DFT results

| Formula | Space group | Case | expt. | Theory | Remark | Result |
|---|---|---|---|---|---|---|
| MoSSe | P-3m1 | - | - | GFN1-xTB (tight binding) | doubtful: it relaxed to a cell whose proportions differ from the given one's by over 8% | C33 72.19 GPa; C44 6.62 GPa; polycrystalline Poisson's ratio ν (Hill average) 0.294 |
| sodium lanthanum titanate | P4/mmm | at 12 GPa | - | revPBE+U | - | C33 376.5 GPa; C44 85.99 GPa |
| Ga2TeSe | R3m | - | - | PBE+D3(BJ) | - | C33 34.29 GPa; C44 10.21 GPa; polycrystalline Poisson's ratio ν (Hill average) 0.249 |
| HfZrC2 | P4/mmm | - | - | PBEsol | - | C33 524.2 GPa; C44 163.6 GPa; polycrystalline Poisson's ratio ν (Hill average) 0.206; polycrystalline longitudinal sound velocity 7.043 km s⁻¹; transverse elastic wave velocity in the polycrystal 4.287 km s⁻¹; ΘD (elastic) 607.9 K |
| Al4Se3S | P3m1 | - | - | r2SCAN+D3(BJ) | - | C33 32.73 GPa; C44 8.31 GPa; polycrystalline Poisson's ratio ν (Hill average) 0.248 |
| MgSnAs2 | I-42d | keeping the MgGeAs2 lattice | - | PBEsol | - | C33 79.73 GPa; C44 28.12 GPa; polycrystalline Poisson's ratio ν (Hill average) 0.403; polycrystalline longitudinal sound velocity 4.520 km s⁻¹; transverse elastic wave velocity in the polycrystal 1.820 km s⁻¹; ΘD (elastic) 210.8 K |
| SiGe | P3m1 | - | - | PBEsol | - | C33 171.2 GPa; C44 49.85 GPa; polycrystalline Poisson's ratio ν (Hill average) 0.223; Vickers hardness HV from an empirical formula 8.382 GPa; polycrystalline longitudinal sound velocity 6.318 km s⁻¹; transverse elastic wave velocity in the polycrystal 3.774 km s⁻¹ |
| AlInN2 | P4/mmm | - | - | PBEsol | - | C33 338.7 GPa; C44 174.8 GPa |
| GaAl2As2Bi | P3m1 | - | - | PBEsol | - | C33 117.6 GPa; C44 26.84 GPa; polycrystalline Poisson's ratio ν (Hill average) 0.278; polycrystalline longitudinal sound velocity 4.339 km s⁻¹; transverse elastic wave velocity in the polycrystal 2.405 km s⁻¹; ΘD (elastic) 270.5 K |
| ScGaN2 | P3m1 | on the lattice of InGaN2 | - | PBE | - | C33 198.9 GPa; C44 45.91 GPa; polycrystalline Poisson's ratio ν (Hill average) 0.287; polycrystalline longitudinal sound velocity 6.807 km s⁻¹; transverse elastic wave velocity in the polycrystal 3.722 km s⁻¹; ΘD (elastic) 513.9 K |
| PbAlS2F | P4/mmm | - | - | PBEsol | - | C33 198.2 GPa; C44 53.27 GPa |
| Sc2GaN3 | P-3m1 | - | - | PBE | - | C33 408.4 GPa; C44 85.88 GPa; polycrystalline Poisson's ratio ν (Hill average) 0.279; polycrystalline longitudinal sound velocity 8.141 km s⁻¹; transverse elastic wave velocity in the polycrystal 4.510 km s⁻¹; ΘD (elastic) 673.7 K |
| KTlCl2 | P-3m1 | - | - | PBEsol | - | C33 37.99 GPa; C44 12.64 GPa; polycrystalline Poisson's ratio ν (Hill average) 0.325; polycrystalline longitudinal sound velocity 2.731 km s⁻¹; transverse elastic wave velocity in the polycrystal 1.391 km s⁻¹; ΘD (elastic) 147.5 K |
| wurtzite indium(III) phosphide | - | - | InP (F-43m): Poisson's ratio 0.36, transverse speed of sound 3.1 km/s; InP (sphalerite, F-43m): Knoop hardness 535 kgf/mm² (H15 load); InP (zincblende, F-43m): longitudinal speed of sound 5.13 km/s (300 K) | PBEsol | - | C33 132.1 GPa; C44 26.66 GPa; polycrystalline Poisson's ratio ν (Hill average) 0.295; Vickers hardness HV from an empirical formula 4.858 GPa; polycrystalline longitudinal sound velocity 4.806 km s⁻¹; transverse elastic wave velocity in the polycrystal 2.592 km s⁻¹ |
| SiPd | P63/mmc | - | - | PBEsol | - | C33 267.1 GPa; C44 83.77 GPa; polycrystalline Poisson's ratio ν (Hill average) 0.408 |
| PbFCl-type SrFCl | - | - | C33 76.8 GPa (ultrasonic and Brillouin scattering), C44 28.7 GPa (ultrasonic and Brillouin scattering) | PBE | - | C33 63.97 GPa; C44 23.78 GPa; polycrystalline Poisson's ratio ν (Hill average) 0.292; polycrystalline longitudinal sound velocity 4.476 km s⁻¹; transverse elastic wave velocity in the polycrystal 2.426 km s⁻¹; ΘD (elastic) 294.9 K |
| wurtzite cuprous chloride | P63mc | - | - | PBEsol | - | C33 93.76 GPa; C44 9.64 GPa |
| GaAlP2 | R3m | - | - | PBEsol | - | C33 182.3 GPa; C44 39.36 GPa |
| moissanite-6H (silicon carbide) | - | - | C33 564 GPa (6H, 300 K, ultrasonic resonance), C44 168 GPa (6H, 70 to 300 K), Poisson's ratio 0.16 (α (mainly 6H), ceramic, pressureless sintered with B, residual graphite, density 3.163 g/cm3, ultrasonic wave speeds), Knoop hardness 2480 kgf/mm², or 24.32 GPa (6H), longitudinal speed of sound 13300 m/s (6H, 300 K, ultrasonic resonance); SiC (phase not stated): transverse speed of sound 7640 m/s (ceramic, density 3.1 g/cm3, acoustic microscopy pulse echo) | PBE+D3 | - | C33 540.9 GPa; C44 161.4 GPa; polycrystalline Poisson's ratio ν (Hill average) 0.167; Vickers hardness HV from an empirical formula 28.32 GPa; polycrystalline longitudinal sound velocity 12.14 km s⁻¹; transverse elastic wave velocity in the polycrystal 7.674 km s⁻¹ |
| SiGe3 | P-4m2 | - | - | r2SCAN+rVV10 | - | C33 139.0 GPa; C44 72.34 GPa; polycrystalline Poisson's ratio ν (Hill average) 0.203; Vickers hardness HV from an empirical formula 8.999 GPa; polycrystalline longitudinal sound velocity 5.848 km s⁻¹; transverse elastic wave velocity in the polycrystal 3.571 km s⁻¹ |
| Hf2Ta3C5 | R-3m | - | - | PBEsol | - | C33 559.0 GPa; C44 251.0 GPa |
| SiSn | P-3m1 | - | - | PBE | - | C33 107.8 GPa; C44 23.73 GPa |
| Mg2PI | R3m | - | - | PBE+D3(BJ) | - | C33 36.62 GPa; C44 5.61 GPa; polycrystalline Poisson's ratio ν (Hill average) 0.338 |
| ScN | P63mc | on the lattice of InN | unstrained ScN (Fm-3m): Debye temperature 721 K | PBEsol | - | C33 128.7 GPa; C44 58.32 GPa; polycrystalline Poisson's ratio ν (Hill average) 0.280; polycrystalline longitudinal sound velocity 7.336 km s⁻¹; transverse elastic wave velocity in the polycrystal 4.056 km s⁻¹; ΘD (elastic) 539.6 K |
| Ba2ScNbO6 | P4/mmm | - | - | PBEsol | - | C33 269.6 GPa; C44 87.23 GPa |
| AlBP2 | R3m | - | - | r2SCAN+D3(BJ) | - | C33 298.3 GPa; C44 68.08 GPa; polycrystalline Poisson's ratio ν (Hill average) 0.214; Vickers hardness HV from an empirical formula 11.86 GPa; polycrystalline longitudinal sound velocity 9.098 km s⁻¹; transverse elastic wave velocity in the polycrystal 5.485 km s⁻¹ |
| In2GaN3 | P3m1 | - | - | r2SCAN | - | C33 307.8 GPa; C44 52.94 GPa; polycrystalline Poisson's ratio ν (Hill average) 0.316; Vickers hardness HV from an empirical formula 9.670 GPa; polycrystalline longitudinal sound velocity 5.971 km s⁻¹; transverse elastic wave velocity in the polycrystal 3.100 km s⁻¹ |
| KLaSn2O6 | P4/mmm | - | - | PBE | - | C33 271.4 GPa; C44 74.78 GPa; polycrystalline Poisson's ratio ν (Hill average) 0.256; polycrystalline longitudinal sound velocity 6.404 km s⁻¹; transverse elastic wave velocity in the polycrystal 3.668 km s⁻¹; ΘD (elastic) 504.8 K |
| Mg2SnGeO6 | R3 | - | - | PBE | - | C33 285.7 GPa; C44 93.61 GPa; polycrystalline Poisson's ratio ν (Hill average) 0.261; polycrystalline longitudinal sound velocity 7.494 km s⁻¹; transverse elastic wave velocity in the polycrystal 4.264 km s⁻¹; ΘD (elastic) 640.6 K |
| Ge3Si3N8 | R3 | - | - | PBEsol | - | C33 468.0 GPa; C44 105.8 GPa; polycrystalline Poisson's ratio ν (Hill average) 0.275; Vickers hardness HV from an empirical formula 18.28 GPa; polycrystalline longitudinal sound velocity 9.104 km s⁻¹; transverse elastic wave velocity in the polycrystal 5.069 km s⁻¹ |
| hexagonal cadmium telluride | - | - | CdTe (F-43m): Poisson's ratio 0.4; CdTe (cubic, F-43m): Debye temperature 160 K; CdTe (zincblende, F-43m): longitudinal speed of sound 3.4 km/s (300 K), transverse speed of sound 1.7 km/s (300 K) | LDA | - | C33 77.15 GPa; C44 12.40 GPa; polycrystalline Poisson's ratio ν (Hill average) 0.352; polycrystalline longitudinal sound velocity 3.302 km s⁻¹; transverse elastic wave velocity in the polycrystal 1.579 km s⁻¹; ΘD (elastic) 163.8 K |
| hexagonal Li3Sb | P63/mmc | - | - | LDA | - | C33 82.79 GPa; C44 17.65 GPa; polycrystalline Poisson's ratio ν (Hill average) 0.174; polycrystalline longitudinal sound velocity 4.631 km s⁻¹; transverse elastic wave velocity in the polycrystal 2.908 km s⁻¹; ΘD (elastic) 360.8 K |